formula, space group, case, observed, functional, remark, result
RuNi, R-3m, "neutral B interstitial, 32-atom cell", -, PBEsol, -, DOS within ~0.4 eV of EF 1.331 states/eV per atom
Mg₂ZnO₃, P-3m1, "neutral oxygen-site vacancy (next to 6 Mg), 24-atom cell, μi = μi(pure element)", -, PBEsol, -, E_form 6.82 eV
ordered PbS₀.₅Se₀.₅(11-20) slab, R-3m, 4.2 Å thick film, -, PBE, doubtful: it includes the strain energy of another functional's geometry, γ_surf 0.16 J/m^2
4H-Ag(0001) slab, -, 4.8 Å thick film, Ag (Fm-3m): mean surface energy 1.12 J/m² (polycrystal), RPBE, -, γ_surf 0.54 J/m^2
TaW2N3, Amm2, "C substituting for N (next to 6 W), under -1.5% of biaxial strain in the (100) plane ({0001} on the underlying hexagonal axes), 16.7% C", -, PBEsol, -, unit-cell parameter a 2.884 angstrom; unit-cell edge length b 2.830 angstrom; cell length c 14.71 angstrom; ⟨d⟩ from the doped site to its 6 NNs 2.167 angstrom; relative change in mean atomic volume -0.556 %
Si₃CGe₂(1 0 0) slab, I-4m2, 3.6 Å thick film, -, rev-vdW-DF2, -, CBM depth below vacuum 4.36 eV
B2 CoAl(1 1 0) slab, Pm-3m, 6.0 Å thick film, -, PBEsol, doubtful: it includes the strain energy of another functional's geometry, γ_surf 2.47 J/m^2
cubic SrSnO₃, -, -, SrSnO3 (Pnma): band gap 4.1 eV, HSE06@PBE, -, calculated Eg 2.67 eV
TiSnS₄, -, "chlorine replacing sulfur (next to 1 Sn and 2 Ti) in a sheet, at an equibiaxial in-plane strain of -3%, 1 of every 24 replaced", -, PBE, -, vacuum work function 5.81 eV
Bi2Sb2Se3Te3, Cm, "(010) surface, 4.2 Å film", -, PET-OMat-S (machine-learned potential), -, γ_surf 0.14 J/m^2
ordered CdSe₀.₅Te₀.₅(11-20) slab, R3m, 8.9 Å thick film, -, LDA, -, valence band maximum below the vacuum level 5.56 eV
cuprite Cu₂O, -, "cadmium replacing copper, 1 in every 16 substituted", -, r2SCAN, doubtful, total spin magnetic moment of the cell 0.281 Bohr magnetons; largest atomic spin magnetic moment 0.019 Bohr magnetons
ordered LiBa₀.₅Sr₀.₅B₃S₆, P1, -, -, PBE0, -, calculated Eg 4.63 eV
Rh₂CdPbGe₂, Cm, -, -, SCAN, doubtful: it includes the strain energy of another functional's geometry, E_f -0.15 eV atom⁻¹
Hg₂AsI, R3m, "chlorine replacing iodine, 1 in every 7 substituted", -, LDA, -, DOS within ~0.4 eV of EF 0.122 states/eV per atom
GaBBi₂, P3m1, "neutral boron-site vacancy, calculated in a cell of 36 atoms", -, PBE, -, mean radial shift ⟨Δr⟩ of the defect's first neighbours (negative if inward) -0.128 angstrom; maximum atomic displacement in the host lattice 0.541 angstrom
Mg₂BeB₂O₆, Pnn2, -, -, PBEsol, doubtful, mh* (harmonic average over directions) 2.422 m_e
Si4GeC3, P-43m, "B substituting for Ge, 1 in 4", -, PBE, -, energy of substitution -1.99 eV
Hg2Zn3Te2SSe2, Cm, -, -, PBE, -, cell volume per atom 28.0 Å^3/atom
rhombohedral GeSe, R3m, "isolated sheet, N = 2 layers", "GeSe (orthorhombic (GeS-type, Pnma)): ionisation energy 5.47 eV (photoemission)", LDA, doubtful, valence band maximum below the vacuum level 5.40 eV
Co₃NiPtCu₃Al₈, Pmm2, -, -, PBEsol, -, average distance d_avg from Ni to the 14 nearest atoms 2.694 angstrom
GaS, -, isolated sheet, -, PBE, -, valence band maximum below the vacuum level 6.10 eV
KCuH₃, I4/mcm, "yttrium replacing potassium, 1 in every 8 substituted", -, r2SCAN, -, unit-cell parameter a 5.668 angstrom; ⟨d⟩ from the doped site to its 12 NNs 2.424 angstrom
MoN, P63/mmc, "C substituting for N, 1 in 16", -, PBEsol, -, DOS within ~0.4 eV of EF 0.387 states/eV per atom